lautite (CuAsS) (Pnma, #62), -1% biaxial strain in the (010) plane; r²SCAN; V/N 19 Å3/atom [lab value: unstrained CuAsS (Pnma): volume 19.37 Å³/atom (diffraction)]
SnWO₅ (Amm2, #38); PET-OMat-S (machine-learned potential) (remark: without LO-TO splitting); ω_max(Γ) 862 1/cm
ZnGeSe₂ (R3̄m, #166); DFT-LDA; elastic tensor component C13 56.27 GPa; elastic tensor component C33 115.7 GPa; elastic tensor component C44 38.01 GPa; Poisson's ratio (Hill) 0.302; longitudinal acoustic velocity (polycrystalline average) 4.439 km/s; isotropic aggregate V_S 2.366 km/s
MgZn3O4 (I-42m), -1.5% biaxial strain in the (100) plane; GGA-PBE; strain energy E_s 1.926 meV per atom; mean in-plane stress σ_∥ (positive = tensile) -1.612 GPa
MnCrC₂ (Amm2, #38); PW91; calculated E_g 0.0 eV
lanthanum yttriate (P3m1, #156), at 5 GPa; GGA-PBEsol; wavenumber of the lowest-lying optical phonon at the Brillouin zone centre (negative if imaginary) 127.2 1/cm; direction-averaged optical dielectric constant 4.765
Mg₂TiGeO₆ (R3, #146), at 20 GPa; r²SCAN; calculated direct band gap 4.105 eV
SnGeO4 (Cmmm); r²SCAN; heat of formation -1.9 eV/atom